First-principles data

1. spinel MgTi2O4, uniaxial strain ε = -1.2% along [111]: GFN1-xTB (tight binding) density of states within about 0.4 eV of the Fermi level 1.091 states/eV per atom, energy relative to the unstrained cell 0.576 meV/atom, uniaxial stress, positive in tension -1.842 GPa
2. HfTaCoSi2 (I-4m2): PBEsol volume 15.3 Å³/atom
3. rock salt scandium monoselenide, (111)-plane biaxial strain: -3%: rSCAN density of states within about 0.2 eV of the Fermi level 0.566 states/eV per atom, mean Fermi velocity 6.609 10⁵ m/s, energy relative to the unstrained cell 13.43 meV/atom, mean in-plane stress, positive in tension -3.341 GPa
4. cubic NaAg3HfS4 (#215): r2SCAN elastic constant C44 8.99 GPa, Poisson's ratio (Hill average) 0.337, longitudinal speed of sound in a polycrystal 3.287 km/s, transverse speed of sound in a polycrystal 1.628 km/s, elastic Debye temperature 185.2 K
5. Be2Si2P3Bi (C2): r2SCAN calculated smallest direct gap 0.945 eV
6. tetragonal Ti4O5 (#87): r2SCAN volume 10.1 Å³/atom
7. tetragonal MgBeSe2 (#122): r2SCAN hole mass (harmonic mean over directions) 0.569 m_e
8. monoclinic ScNiTiSi2 (#12): MS-B86bl density of states within about 0.2 eV of the Fermi level 0.513 states/eV per atom
9. orthorhombic IrCuO4 (#65): LDA net moment 0.00 μB/atom
10. rhombohedral potassium niobium oxide, shear strain of +1.5% between the [11-20] and [1-100] directions: r2SCAN (remark: doubtful) hole mass (harmonic mean over directions) 1.569 m_e
11. Sn4TeS7 (P3m1), +1.5% biaxial strain in the (0001) plane: LDA calculated smallest direct gap 0.835 eV
12. monoclinic HfNbSeTe3 (#6): rVV10 density of states within about 0.2 eV of the Fermi level 0.564 states/eV per atom, shear modulus (Hill average) 21.26 GPa, Young's modulus (Hill average) 52.62 GPa, Poisson's ratio (Hill average) 0.237
13. tetragonal La2RhPt3Ge4 (#115): PET-OMAD-S (machine-learned potential) (remark: without LO-TO splitting) top optical phonon 227 cm-1
14. Co3Zn (R-3m): r2SCAN (remark: doubtful: it includes the strain energy of another functional's geometry) energy of formation 0.02 eV/atom
15. rhombohedral PtFe (#166): EAM (force field) volume 12.6 Å³/atom; vs observed: PtFe (P4/mmm): volume 13.70 Å³/atom (diffraction)
16. AlGaTeSSe (Pc): r2SCAN volume 28.8 Å³/atom